[r²SCAN] CsNb2Ir17 (space group P-3m1): volume = 19.5 Å^3/atom
[HSE06] B5C2N5 (space group Cc): calculated electronic band gap = 1.85 eV
[r²SCAN] rock-salt InAs (space group Fm-3m): mass per unit volume = 6.86 g/cm³, energy relative to competing phases = 241 meV atom⁻¹, cohesive energy = 2.78 eV per atom, DOS(EF) = 0.58 per eV per atom; vs measured: InAs (F-43m): density 5.66 g/cm³ (300 K), cohesive energy 145 kcal/mol
[HSE06, as a correction to r2SCAN+rVV10] (110)-oriented SnCdLi2S4 surface (space group C2221): IP (HSE06, most stable facet) = 7.18 eV, depth of the HSE06 conduction band minimum below the vacuum level = 4.00 eV
[r2SCAN+rVV10] AlGaTc (space group P3212): energy relative to competing phases = 21 meV atom⁻¹, DOS(EF) = 0.63 per eV per atom
[r2SCAN+rVV10] Al8Sb2Te9 (space group P21): E_f = -0.44 eV per atom
[r²SCAN] PbTlCl3 (space group Pnma): total magnetic moment per atom = 0.00 μB per atom
[HSE06] Zr5Ge3O16 (space group C2): calculated Eg (direct) = 5.73 eV
[r²SCAN] BeRb2O2 (space group P21/c): E_f = -1.93 eV per atom
[r2SCAN+rVV10] Zr(CO3)(OH)2 (space group P21): E_f = -2.05 eV per atom
[r2SCAN+rVV10] Sn5O8 (space group Pca21): E_f = -1.77 eV per atom
[r²SCAN] ZrBeTe (space group Cmcm): E_f = -0.75 eV per atom
[DD-r2SCANH with spin-orbit coupling] Ruddlesden-Popper Sr2TiO4 (space group I4/mmm): calculated electronic band gap = 4.33 eV; vs measured: band gap 3.25 eV (powder, photoelectrochemical photocurrent spectrum)
[r2SCAN+rVV10] Ba4Na3SiO (space group I4/mcm): volume = 39.4 Å^3/atom
[r²SCAN] TcCoSi14N32 (space group P-1): mass per unit volume = 4.61 g/cm³, energy relative to competing phases = 418 meV atom⁻¹, cohesive energy = 5.25 eV per atom
[r²SCAN] Mg4NbRh4Zn (space group Cmmm): volume = 16.0 Å^3/atom
[r²SCAN] Hg3Hf2N (space group P-3m1): total magnetic moment per atom = 0.00 μB per atom
[r²SCAN] Ga3Ru2La2 (space group P-1): mass per unit volume = 8.00 g/cm³, energy relative to competing phases = 50 meV atom⁻¹, cohesive energy = 4.71 eV per atom, DOS(EF) = 0.48 per eV per atom
[r2SCAN+U] NiLa2GeO6 (space group R-3): calculated Eg (direct) = 3.81 eV
[r2SCAN+U] NiGeO6H6 (space group P21): bulk modulus B = 85 GPa
[r²SCAN] (100)-oriented AlCoLa surface (space group C2/m), spin polarization neglected: surface energy = 0.89 J m-2
[r²SCAN] (101)-oriented Pt7Ta surface (space group P4/mmm): WF = 5.02 eV
[r²SCAN] Pu4Ge3 (space group I-43d): volume = 24.3 Å^3/atom
[r²SCAN] B2 CoZr (space group Pm-3m), spin polarization neglected: E_f = -0.12 eV per atom; vs measured: CoZr (Pm-3m): formation enthalpy -71.6 kJ/mol (298 K, direct synthesis calorimetry)
[r²SCAN] Fe5AlB4 (space group Pmmm): mass per unit volume = 6.44 g/cm³, energy relative to competing phases = 19 meV atom⁻¹, cohesive energy = 5.44 eV per atom, DOS(EF) = 0.33 per eV per atom
[HSE06] Mg2Sc7InTiTe14Se2 (space group R3m): calculated electronic band gap = 0.70 eV
[r²SCAN] (012)-oriented Cu2BaSi surface (space group Pmmn): WF = 3.10 eV
[PBEsol] ZnRu2Ce3N (space group Fd-3m): volume = 17.6 Å^3/atom
[HSE06] PbAl7Ga7ZnAs16 (space group C2): E_f = -0.47 eV per atom
[r2SCAN+rVV10] TaS (space group R-3m), (0001) surface: surface energy = 0.22 J m-2
[r²SCAN] (301)-oriented Cu3S2 surface (space group P-421m): surface energy = 0.47 J m-2
[HSE06] TaSr3F11 (space group Cmce): calculated electronic band gap = 7.05 eV